First-principles data

At the vdW-DF-C09 level, InCu3 (P-6m2) shows a formation energy of 0.27 eV per atom.

At the r2SCAN-L level, Mg2RuCd (Imm2) shows a formation energy of 0.01 eV per atom.

According to r²SCAN, Na2H2Cl3F (Pm) has a formation energy of -1.58 eV per atom.

According to GGA-PBEsol, AgAl2S3I (Cm) has a formation energy of -0.84 eV per atom.

At the HSE level, ZnPbAs2 (I-42d) shows a formation energy of -0.11 eV per atom.

At the r²SCAN level, TiRu2Ni (P4/mmm) shows a formation energy of -0.31 eV per atom.

At the HSE level, MgGaAlO4 (Imma) shows a formation energy of -2.66 eV per atom.

At the PET-MAD-S 1.6 (machine-learned potential) level, MgTi4InN2 (P-6m2) shows a formation energy of -1.15 eV per atom.

At the RPA@PBEsol level, Hf2FeCu (Fm-3m) (remark: doubtful: it includes the strain energy of another functional's geometry) shows a formation energy of -0.18 eV per atom.

According to optB88-vdW, Na2HfCl4Br2 (I4/m) has a formation energy of -1.99 eV per atom.

According to GGA-PBEsol, Sc2Al3N5 (Imm2) has a formation energy of -1.49 eV per atom.

According to GGA-PBEsol, CaLaPt (Cmcm) has a formation energy of -0.73 eV per atom.

According to MS2, Cu2GeSe3 (Cc) (remark: doubtful: it includes the strain energy of another functional's geometry) has a formation energy of -0.18 eV per atom. Experiment gives Cu2GeSe3 (Cc) a formation enthalpy of -173.9 kJ/mol, or -0.3004 eV/atom (powder, 298 K, EMF with a solid Cu+ electrolyte).

According to r²SCAN, In3Al2N5 (I-4m2) has a formation energy of -0.63 eV per atom.

At the AM05 level, Na2Ga2TeSe3 (C2) shows a formation energy of -0.77 eV per atom.

At the r²SCAN level, Pd3Zn (P-6m2) shows a formation energy of -0.27 eV per atom.

At the r2SCAN+SOC level, TaNbN2 (P-6) shows a formation energy of -1.35 eV per atom.

According to r²SCAN, B6Sb5P (P31m) has a formation energy of 0.22 eV per atom.

According to GGA-PBEsol, Ti2PtS3Se3 (P3m1) (remark: doubtful: it includes the strain energy of another functional's geometry) has a formation energy of -0.95 eV per atom.

At the rev-vdW-DF2 level, Hf3Sn (Pm-3n) shows a formation energy of -0.23 eV per atom.

According to MACE-MPA-0 (machine-learned potential), Ru2Ni (I4/mmm) has a formation energy of 0.14 eV per atom.

According to PET-MAD-S 1.6 (machine-learned potential), BeCN2 (I-42d) has a formation energy of -0.57 eV per atom.

According to HSE, Ni3SbSn2 (P6/mmm) (remark: doubtful: it includes the strain energy of another functional's geometry) has a formation energy of -0.22 eV per atom.

At the mBEEF level, Ga5NSb4 (Cm) (remark: doubtful: it includes the strain energy of another functional's geometry) shows a formation energy of -0.07 eV per atom.

At the WC level, Sr2Cu3AgTe4 (C222) (remark: doubtful: it includes the strain energy of another functional's geometry) shows a formation energy of -0.61 eV per atom.

At the SG4 level, CdI2-type SnSe2 (remark: doubtful: it includes the strain energy of another functional's geometry) shows a formation energy of -0.38 eV per atom. In the lab, it shows a formation enthalpy of -124.7 kJ/mol (298 K).

According to HSE, HgZn3Te4 (R3m) has a formation energy of -0.52 eV per atom.

According to r²SCAN, Lu2CN2O2 (P6_3/mmc) has a formation energy of -2.39 eV per atom.

According to r2SCAN+rVV10, NaGeP (R3m) has a formation energy of -0.37 eV per atom.

According to r²SCAN, Pd3Pt5B4 (Cm) has a formation energy of -0.31 eV per atom.

According to GGA-PBEsol, HfTiInAl (P4mm) has a formation energy of -0.31 eV per atom.

At the GGA-PBEsol level, CdO (Fm-3m) shows a formation energy of -1.08 eV per atom. Experiment gives it a formation enthalpy of -258.2 kJ/mol (fcc, 298 K).